Calculated properties

formula & symmetry & theory & remark & bulk modulus K [GPa] & observed \\
\hline
As1 Ca2 Hg1 N1 & #123 & r²SCAN & - & 71 & - \\
As1 Au1 Se4 & #2 & rVV10 & - & 20 & - \\
Mg1 Rh1 Zn1 & #6 & PET-MAD-S 1.6 (machine-learned potential) & doubtful & 113 & - \\
Sc2Hf2O7 & C2/m & MACE-MPA-0 (machine-learned potential) & doubtful: the cell is unstable against strain in DFT & 125 & - \\
Ge1 Hf1 O4 & #65 & GGA-PBEsol & - & 233 & Ge1 Hf1 O4 (I41/a): bulk modulus = 242 GPa (high-pressure angle-dispersive powder X-ray diffraction) \\
Ga1 Pd1 Rh1 Zn1 & #99 & GGA-PBEsol & - & 187 & - \\
S2 Se4 Ti3 & #156 & rVV10 & - & 39 & - \\
Mg2 O5 W1 & #63 & SevenNet-0 (machine-learned potential) & - & 117 & - \\
Ti2Cu2Si2AsP & P4mm & HSE & - & 141 & - \\
Pt1 S2 Se2 Sn1 & #12 & rVV10 & - & 38 & - \\
S2 Te1 Zn3 & #119 & PET-OMat-S (machine-learned potential) & - & 57 & - \\
Ge1 In2 S1 & #122 & PET-OMAD-S+D3(BJ) (machine-learned potential) & - & 53 & - \\
Al3 Cu1 Ti2 & #156 & GGA-PBEsol & - & 106 & - \\
Cu4 Pt5 & #139 & GGA-PBEsol & - & 232 & - \\
O3 Pb1 Ta1 & #221 & vdW-DF3-opt1 & - & 203 & - \\
Au6 Ga3 Nb1 Ta2 & #65 & MACE-MPA-0 (machine-learned potential) & doubtful: the cell is unstable against strain in DFT & 123 & - \\
Mg1 N2 Sb2 Sr5 & #139 & PET-OMat-S+D3(BJ) (machine-learned potential) & - & 52 & - \\
Fr1 Ga1 Te2 & #194 & DFT-LDA & - & 35 & - \\
half-Heusler TiPtGe & F-43m & GGA-PBEsol & - & 168 & - \\
Ag2 Rb2 Se4 Ti1 & #21 & GGA-PBEsol & - & 26 & - \\
LaNiCu2 & R3m & GGA-PBEsol & - & 91 & - \\
Hg1 Ta8 & #139 & GGA-PBEsol & - & 201 & - \\
Cu4 Ge2 Ti3 & #189 & GGA-PBEsol & - & 156 & - \\
Au2PdZn & P4/mmm & HSE & - & 142 & - \\
Ni1 Pd1 Zn2 & #123 & vdW-DF2 & - & 104 & - \\
Ga2 Pd1 Y1 Zn1 & #119 & MACE-MPA-0 (machine-learned potential) & - & 75 & - \\
Ag1 Ba1 Ga6 & #123 & PET-OMat-S (machine-learned potential) & - & 48 & - \\
Ba1 Bi1 Br1 Ca3 Te2 & #71 & GGA-PBEsol & - & 32 & - \\
Sr5TeS3Se & Cm & SevenNet-0 (machine-learned potential) & - & 42 & - \\
ScAs3Te6 & R3m & HSE06+D3(BJ) & - & 51 & - \\
Ag2 Hg1 S4 Sn1 & #121 & GGA-PBEsol & - & 62 & - \\
La2 N2 Ni1 & #139 & MACE-MPA-0 (machine-learned potential) & - & 96 & - \\